Q: What does r2SCAN give for the (10-10) surface of Mg3Y3Cu2Ga (P-62m) (6.4 Å thin film)?
A: The average nearest-neighbor distance is 2.778 Å, the separation of the film's two opposite outermost atomic planes is 4.957 Å and the closest atom–atom distance is 2.705 Å.

Task: estimate the HSE06 result for Hf substituting for La (next to 6 La, 2 Mg and 6 Zn) in MgLa4Zn3 (Pmmm) (1 in 16).
Answer: substitution energy E_sub 1.12 eV

Task: estimate the MACE-MPA-0 (machine-learned potential) result for a tellurium-for-copper substitution in chalcopyrite copper gallium disulfide (1 in every 8 substituted).
Answer: substitution energy E_sub 2.71 eV

Q: What does HSE06 give for a neutral silicon vacancy (site 11 of 15) in ordered Sn0.0625Si0.9375 (P3m1) (64-atom supercell)?
A: The D(E) averaged from about 0.4 eV below to about 0.4 eV above E_F is 0.071 states/eV per atom.

Task: estimate the r2SCAN result for a strontium-for-potassium substitution (6-fold site) in K3NO3 (I4cm) (16.7% Sr doping).
Answer: lattice parameter a 7.050 Å, lattice parameter c 10.14 Å, mean distance between the dopant and its 6 nearest neighbours 2.609 Å and relative change in volume per atom -5.112 %

Task: estimate the HSEsol result for a thin film exposing the (110) face of Fe4PtNi (about 8 Å thick, orientation given in the ordered crystal's axes, with cobalt in place of the outermost iron).
Answer: total magnetic moment per atom 1.91 μB per atom

Q: What does r2SCAN give for a neutral phosphorus vacancy in SrCoZnP (P4/nmm) (32-atom supercell)?
A: The D(E) averaged from about 0.4 eV below to about 0.4 eV above E_F is 0.574 states/eV per atom, the largest local magnetic moment (spin contribution) is 0.000 Bohr magnetons and the spin polarization near the Fermi level is 3.99 %.

Task: estimate the r2SCAN result for the (001) surface of TiTaSn (I4/mmm) (7.3 Å thin film).
Answer: D(E) averaged from about 0.2 eV below to about 0.2 eV above E_F 0.694 states/eV per atom

Task: estimate the r2SCAN result for Se substituting for Te in V3Te (Pm-3n) (1 in 8).
Answer: lattice parameter a 4.861 Å, mean distance between the dopant and its 12 nearest neighbours 2.664 Å and relative change in volume per atom -1.328 %

Q: What does PBEsol give for Mn substituting for Fe in FeCoAs (P-62m) (1 in 9)?
A: The D(E) averaged from about 0.4 eV below to about 0.4 eV above E_F is 0.793 states/eV per atom, the spin polarization near the Fermi level is -57.48 %, the net magnetic moment of the simulation cell (spin only) is 20.35 Bohr magnetons and the largest local magnetic moment (spin contribution) is 2.943 Bohr magnetons.

Q: What does GW (G₀W₀@r²SCAN) give for a copper-for-silver substitution in chalcopyrite silver gallium diselenide (1 in every 10 substituted)?
A: The computed largest energy gap near the Fermi level is 0.983 eV and the computed HOMO-LUMO energy gap ΔE_HL is 0.983 eV.
In experiments on undoped AgGaSe2 (I-42d), the band gap is 1.79 eV.

Q: What does HSE06 give for a germanium-for-gallium substitution (10-fold site) in Sr2Ga3 (Fdd2) (1 in every 18 substituted)?
A: The D(E) averaged from about 0.4 eV below to about 0.4 eV above E_F is 0.387 states/eV per atom.

Task: estimate the HSE06 result for neutral gallium on the indium site (site 1 of 4) in In2Ga2P3As (P1) (32-atom supercell).
Answer: computed largest energy gap near the Fermi level 1.296 eV and computed HOMO-LUMO energy gap ΔE_HL 1.296 eV

Q: What does HSE06 give for the (001) surface of BaAg4As2 (P4_2/mnm) (4.3 Å thin film)?
A: The ionization energy is 3.17 eV.

Q: What does r²SCAN+rVV10 give for a fluorine-for-oxygen substitution (4-fold site) in Cu2ZnSiO4 (C2/m) (1 in every 16 substituted)?
A: The substitution energy E_sub is 1.04 eV.

Q: What does HSE06 give for Ba substituting for Ta in Ta2N (P-31m) (1 in 18)?
A: The D(E) averaged from about 0.4 eV below to about 0.4 eV above E_F is 0.267 states/eV per atom.

Task: estimate the HSE06 result for the (110) surface of Cd2Mn3O8 (C2/m) (5.0 Å film) (remark: not the ground state).
Answer: total magnetic moment per atom 0.69 μB per atom

Q: What does r2SCAN give for disodium peroxide (P6_3/mmc)?
A: The lattice parameter a is 3.680 Å and the lattice parameter c is 8.325 Å.

Q: What does MVS give for a zirconium-for-lithium substitution (site 2 of 2) in hexagonal dilithium peroxide (P6_3/mmc) (1 in every 16 substituted)?
A: The net magnetic moment of the simulation cell (spin only) is 3 Bohr magnetons and the largest local magnetic moment (spin contribution) is 0.399 Bohr magnetons.

Q: What does r2SCAN give for a neutral silicon vacancy (site 2 of 3) in La2Pt3AgSi4 (P-4m2) (40-atom supercell)?
A: The D(E) averaged from about 0.4 eV below to about 0.4 eV above E_F is 0.448 states/eV per atom.

Task: estimate the HSEsol result for the (10-10) surface of V2Mo3Cr4 (P-3m1) (3.6 Å film).
Answer: D(E) averaged from about 0.2 eV below to about 0.2 eV above E_F 0.765 states/eV per atom

Task: estimate the HSE06 result for the (001) surface of Cs2VF4 (I4/mmm) (21.9 Å thin film) (remark: not the ground state).
Answer: largest local magnetic moment (spin contribution) 2.441 Bohr magnetons

Q: What does r2SCAN give for TiTa3NbC4 (Cm)?
A: The average bond length from Nb to its 5 closest atoms is 2.213 Å and the average bond length from Ta to its 5 closest atoms is 2.203 Å.

Q: What does PBEsol+DMFT give for perovskite YTiO3 (Pnma)?
A: The max. long-lived d moment (PM state) is 0.874 Bohr magnetons and the maximum short-time (τ = 0) d-shell moment is 1.331 Bohr magnetons.

Task: estimate the PBEsol result for a platinum-for-nickel substitution in CaNi4Ga8 (C2/m) (1 in every 8 substituted).
Answer: D(E) averaged from about 0.4 eV below to about 0.4 eV above E_F 0.361 states/eV per atom

Task: estimate the r²SCAN+SOC result for Ti4Rh2Pt2CuAg3Al4 (I-42m).
Answer: D(E) averaged from about 0.4 eV below to about 0.4 eV above E_F 0.548 states/eV per atom and ΔE_mix vs. P-4m2 Ti2RhPtCu2Al2 and P-4m2 Ti2RhPtAg2Al2 4.703 meV atom⁻¹

Q: What does r²SCAN+rVV10+SOC give for a copper-for-palladium substitution in CaPdRuGe2 (I-4m2) (1 in every 5 substituted)?
A: The substitution energy E_sub is 1.25 eV.

Task: estimate the r²SCAN+rVV10+SOC result for the (11-20) surface of ZnInF6 (R-3) (10.5 Å thin film) (remark: doubtful: it includes the strain energy of another functional's geometry).
Answer: surface formation energy 0.71 J/m^2

Q: What does r2SCAN give for Ba3Bi2S8 (P-3m1)?
A: The E_f is -1.06 eV per atom.

Q: What does r2SCAN give for the (001) surface of IrNi (I4_1/amd) (9.3 Å thin film)?
A: The average nearest-neighbor distance is 2.557 Å, the separation of the film's two opposite outermost atomic planes is 7.430 Å and the closest atom–atom distance is 2.543 Å.

Q: What does HSE06+BSE give for Ge2N2S (Cmc2_1)?
A: The n(589 nm) with excitonic effects is 2.401.

Task: estimate the HSE06 result for an indium-for-titanium substitution in MoSi2-type Ti2Pd (1 in every 18 substituted).
Answer: D(E) averaged from about 0.4 eV below to about 0.4 eV above E_F 0.567 states/eV per atom